{"compound": "tetragonal SiS2", "space_group": "I-42d", "method": "WC", "cell volume per atom [Å³ per atom]": 22, "experiment": "volume 21.34 Å³/atom (diffraction)"}
{"compound": "YSc3InN5", "space_group": "Cm", "method": "DFT (LDA)", "cell volume per atom [Å³ per atom]": 12}
{"compound": "ordered Ga0.5Al0.5N", "space_group": "Pmn21", "method": "DFT-PBE", "cell volume per atom [Å³ per atom]": 11}
{"compound": "RuGe", "space_group": "Pm-3m", "method": "PET-OMAD-S (machine-learned potential)", "cell volume per atom [Å³ per atom]": 13}
{"compound": "β-HgS", "space_group": "F-43m", "method": "PBEsol+D3", "cell volume per atom [Å³ per atom]": 25, "experiment": "volume 25.05 Å³/atom (diffraction)"}
{"compound": "Si2C", "space_group": "Pm", "method": "PET-MAD-S 1.6 (machine-learned potential)", "cell volume per atom [Å³ per atom]": 13}
{"compound": "TaNbN2", "space_group": "P-6m2", "method": "DFT-PBEsol", "cell volume per atom [Å³ per atom]": 10}
{"compound": "ordered HgSe0.375S0.125Te0.5", "space_group": "P3m1", "method": "Stillinger-Weber (force field)", "cell volume per atom [Å³ per atom]": 30}
{"compound": "ordered Cd0.25Mg0.5Zn0.25O", "space_group": "Amm2", "method": "MACE-MPA-0+D3(BJ) (machine-learned potential)", "cell volume per atom [Å³ per atom]": 14}
{"compound": "Ba2AlNbO6", "space_group": "P4/mmm", "method": "MACE-MPA-0 (machine-learned potential)", "cell volume per atom [Å³ per atom]": 13}
{"compound": "ordered PbZr0.5Ti0.5O3", "space_group": "P4/mmm", "method": "SevenNet-0 (machine-learned potential)", "cell volume per atom [Å³ per atom]": 14}
{"compound": "tetragonal ZrO2", "method": "rigid-ion Morse (force field)", "remark": "doubtful: this method may have relaxed the cell to another structure than the given one", "cell volume per atom [Å³ per atom]": 11, "experiment": "volume 11.13 Å³/atom (diffraction)"}